DFT results

cubic BAs (F-43m), +2.4% biaxial strain in the (111) plane | GGA-PBE | hole effective mass (harmonic mean over directions) 0.250 m_0 | strain energy 16.33 meV atom⁻¹ | mean biaxial stress (tension positive) 7.400 GPa
rock-salt lithium chloride | PBE+SOC | calculated minimum direct band gap 6.412 eV [lab value: band gap 9.5 eV (rock-salt, approximate)]
NaCl-type zinc selenide | MACE-MPA-0 (machine-learned potential) | atomic volume 19.2 Å3/atom [lab value: ZnSe (F-43m): volume 22.55 Å³/atom (diffraction)]
hexagonal lanthanum oxysulfide (P-3m1), +1.6% equibiaxial strain in (0001) | r²SCAN | conduction-band effective mass 0.98 m_0
SrRh2Ge2 (I4/mmm) | WC | density of states within about 0.2 eV of the Fermi energy 0.303 states/eV per atom
NaCl (sodium chloride), P = 4 GPa | SCAN | calculated minimum direct band gap 6.579 eV [lab value: NaCl (Fm-3m) at ambient pressure: band gap 8.6 eV (298 K)]
Zn4Te3O (P-43m) | GGA-PBEsol | atomic volume 23.1 Å3/atom
WSi3C4 (P3m1) | DFT-LDA | atomic volume 10.8 Å3/atom
calcite lutetium borate | PET-MAD-S 1.6 (machine-learned potential) | isotropic average of the lattice thermal conductivity tensor at 300 K 6.890 W/(m·K) | in-plane (⊥ c) lattice thermal conductivity at 300 K 6.822 W/(m·K) | phonon thermal conductivity along the c-axis at 300 K 7.024 W/(m·K) | κl,avg (300 K, no isotope scattering) 6.945 W/(m·K)
InAl2N3 (I-4m2), -4.5% equibiaxial strain in (001) | GLLB-SC | conduction-band effective mass 0.26 m_0
α-germanium telluride (R3m) | PBE0@PBE | calculated minimum direct band gap 1.189 eV
HfMoC (P3m1) | r²SCAN | atomic volume 14.1 Å3/atom
WSi2Ru (Fm-3m) | GGA-PBEsol | stiffness matrix element C44 57.09 GPa | Poisson's ratio from the Hill-averaged bulk and shear moduli 0.373 | longitudinal sound velocity vl (polycrystalline) 5.686 km/s | transverse acoustic velocity vT in polycrystalline form 2.556 km/s | Debye temperature derived from elastic moduli 363.6 K
AlN (aluminum nitride) | GGA-PBEsol | stiffness matrix element C33 357.2 GPa | stiffness matrix element C44 110.8 GPa | Poisson's ratio from the Hill-averaged bulk and shear moduli 0.253 | empirical Vickers hardness estimate 18.01 GPa | longitudinal sound velocity vl (polycrystalline) 10.54 km/s | transverse acoustic velocity vT in polycrystalline form 6.059 km/s [lab value: C33 395 GPa (hexagonal, single crystal, 298 K), C44 118 GPa, Poisson's ratio 0.24 (ceramic, substrate material), Vickers hardness 11.77 GPa (hexagonal), longitudinal speed of sound 10400 m/s (single crystal, thickness extensional mode), transverse speed of sound 6333 m/s, or 6.333 km/s (wurtzite)]
CoCuAl3 (P3m1) | EAM (force field) | lowest optical-branch frequency at the BZ center (negative for an imaginary mode) 105.8 cm-1
WTaNb2C4 (P4/mmm) | r²SCAN | atomic volume 11.0 Å3/atom
Nb2TaCN2 (P3m1) | r²SCAN | ρab (phonon-limited, 300 K) 16.39 uOhm cm | 300 K lattice-scattering resistivity along c 95.81 uOhm cm | λep 0.308 | electron MFP at 300 K 6.980 nm
InP (indium phosphide), P = 8 GPa | SCAN | atomic volume 23.2 Å3/atom [lab value: InP (F-43m) at ambient pressure: volume 25.03 Å³/atom (diffraction)]
tetragonal PbTiO3 (P4mm), +0.8% biaxial strain in the (001) plane | PW91+SOC (remark: doubtful: it relaxed to a cell whose proportions differ from the given one's by over 8%) | strain energy 0.888 meV atom⁻¹ | mean biaxial stress (tension positive) 1.187 GPa
rock-salt lithium bromide | GGA-PBE | Voigt–Reuss–Hill shear modulus 16.12 GPa | Hill Young's modulus EH 40.02 GPa | stiffness matrix element C11 42.25 GPa | stiffness matrix element C12 17.49 GPa | stiffness matrix element C44 19.24 GPa [lab value: shear modulus 15.02 GPa (NaCl structure, polycrystal, 298 K, Voigt-Reuss-Hill average of single-crystal constants, from single-crystal elastic constants), Young's modulus 37.67 GPa (NaCl structure, polycrystal, 298 K, Voigt-Reuss-Hill average of single-crystal constants, from single-crystal elastic constants), C11 39.4 GPa (single crystal, 298 K), C12 18.8 GPa (rock salt, single crystal), C44 19.1 GPa (single crystal, 298 K)]
TiMo3 (Cmmm) | GGA-PBEsol | density of states within about 0.2 eV of the Fermi energy 0.873 states/eV per atom | avg. Fermi velocity vF 4.550 10⁵ m/s | Voigt–Reuss–Hill shear modulus 93.54 GPa | Hill Young's modulus EH 247.2 GPa | orientationally averaged unscreened plasma frequency 6.650 eV | directionally averaged resistivity–mean free path product 6.770 10⁻¹⁶ Ω m²
CuAu-ordered Ga2PAs, -3% (001) biaxial strain, out-of-plane dimension fixed | PET-OMAD-S (machine-learned potential) | strain energy 20.56 meV atom⁻¹ | mean biaxial stress (tension positive) -5.532 GPa
B3N2As (I-4m2), -1.6% equibiaxial strain in (001) | GGA-PBEsol | compression modulus 280 GPa
NaLi3H4 (Pm-3m) | MS2 | ΔH_mix relative to LiH (Fm-3m) and NaH (Fm-3m) 58.49 meV atom⁻¹